Benchmark for Mo15Se19 (R-3c)

### Volume
| source | value | notes |
|---|---|---|
| r2SCAN | 23.36 Å³/atom | calculated |
| experiment | 22.53 Å³/atom | diffraction |